Within r2SCAN, As2 Mn1 Ni1 O6 (#15) is found to have a magnetic moment per atom of 0.50 μ_B/atom. Within PBEsol, FePd (P63/mmc) (-1% biaxial strain in the (0001) plane) is found to have a magnetic moment per atom of 1.58 μ_B/atom. Experimentally, unstrained Fe0.5Pd0.5 (alloy, Fm-3m) has a saturation moment per atom of 1.586 μB.